Computed values

Calculations on Hf₃ZrC₂N₂ (space group No. 65) with DFT (PBEsol) yield a resistivity at 300 K of 12.3 μΩ cm. With DFT (PBEsol), we obtain for Mo (space group Im-3m) (+1.6% biaxial strain in the (110) plane, other dimensions held) a resistivity at 300 K of 6.0 μΩ cm. Experiment gives unstrained Mo (bcc, Im-3m) a resistivity of 5 μΩ cm (298 K). Calculations on ScS (space group No. 187) with DFT (PBEsol) yield a resistivity at 300 K of 55.0 μΩ cm. As measured, ScS (Fm-3m) has a resistivity of 20 μΩ cm (300 K). Calculations on ZrIrRhIn (space group No. 119) with DFT (PBEsol) yield a resistivity at 300 K of 10.1 μΩ cm. With DFT (PBEsol), we obtain for ZrMo5Ge2 (space group P-4m2) a resistivity at 300 K of 27.5 μΩ cm. With DFT (r2SCAN), we obtain for RuCu₃ (space group No. 187) a resistivity at 300 K of 17.4 μΩ cm. With DFT (PBEsol), we obtain for Ti₂TaNbC₄ (space group No. 10) a resistivity at 300 K of 15.5 μΩ cm. With DFT (r2SCAN), we obtain for Ti4AuC2S (space group P-6m2) a resistivity at 300 K of 71.4 μΩ cm.